rhombohedral K2Pd3O4 (R-3m); DFT (PBEsol); computed band gap 1.04 eV
tetragonal Li2HgO2 (I4/mmm); G0W0 with spin-orbit coupling; computed band gap 2.23 eV
orthorhombic LaGaO3; DD-r2SCANH with spin-orbit coupling; computed band gap 6.36 eV [expt.: band gap = 4.4 eV (orthorhombic perovskite)]
LaMgAsI2 (P3m1); G0W0 with spin-orbit coupling; computed band gap 2.79 eV
monoclinic AlNbO4 (C2/m); hybrid DFT (HSE06); computed band gap 5.11 eV
Tl2SnGeI6 (R3); hybrid DFT (HSE06); computed band gap 1.37 eV
KBe2Br3Cl2 (C2); hybrid DFT (HSE06); computed band gap 6.30 eV
FeOCl-type ZrNCl; GW (G₀W₀@r2SCAN); computed band gap 3.15 eV [expt.: ZrNCl (R-3m): band gap = 2.5 eV]
orthorhombic Y2Pb5Sn (Pmmm); DFT (r2SCAN); computed band gap 0.00 eV
orthorhombic PrBiO3 (Pnma); hybrid DFT (HSE06) (remark: 4f levels left out); computed band gap 3.78 eV
anti-ReO3-type Na3N; hybrid DFT (HSE06); computed band gap 0.00 eV
hexagonal Sr2NiCu (P63/mmc); DFT (r2SCAN); computed band gap 0.00 eV
monoclinic BaCuSbSe3 (P21/m); hybrid DFT (HSE06); computed band gap 1.32 eV
tetragonal Cs4BaI6 (P4/mmm); hybrid DFT (HSE06); computed band gap 3.89 eV
hexagonal NbNiSn (P63/mmc); DFT (r2SCAN); computed band gap 0.00 eV
tetragonal NaReO2F4 (P-421m); hybrid DFT (HSE06); computed band gap 5.05 eV